[PET-OMat-S (machine-learned potential)] Ag2CuSn (space group #225), under 4 GPa pressure: atomic volume = 17.3 Å^3/atom
[DFT-PBEsol] Mg7MnO8 (space group #123), +0.5% uniaxial deformation along [110]: atomic volume = 9.6 Å^3/atom
[MACE-MPA-0 (machine-learned potential)] Hf5Fe4Ga (space group P4/mmm): C44 = 60.13 GPa, Poisson's ratio (Hill) = 0.304, polycrystalline longitudinal elastic wave velocity vl = 4.119 km/s, polycrystalline transverse sound velocity = 2.186 km/s, elastic Debye temperature θD = 288.3 K
[DFT-HSE06] InAl5SbAs5 (space group #156): calculated min. direct gap = 1.280 eV, mh* (harmonic average over directions) = 0.277 m0
[DFT-HSE06] MgHfN2 (space group #156): bulk modulus = 185 GPa
[GAM] Ta8GaP3 (space group P422): atomic volume = 15.1 Å^3/atom
[DFT-r2SCAN] In3B5P6As2 (space group #160): mean density of states in a window of roughly ±0.4 eV centred on EF = 0.199 states/eV per atom
[optB88-vdW] 3R-GaSe, +0.5% uniaxial deformation along [11-20]: calculated min. direct gap = 0.907 eV; vs lab value: unstrained GaSe (R3m): band gap 2.0 eV
[DFT (LDA)] MgTaCo2 (space group #225), at the lattice parameters of MgZrCo2: total magnetic moment per atom = 0.17 μB per atom
[r2SCAN+D3(BJ)] C5H6N2S5 (space group P-1): atomic volume = 13.9 Å^3/atom
[DFT-PBEsol] LaAlRu2O6 (space group R3), on the lattice of LaScRu2O6: total magnetic moment per atom = 0.20 μB per atom
[DFT-PBEsol] Fe3Cu5 (space group P2/m), at 16 GPa (remark: doubtful): total magnetic moment per atom = 0.00 μB per atom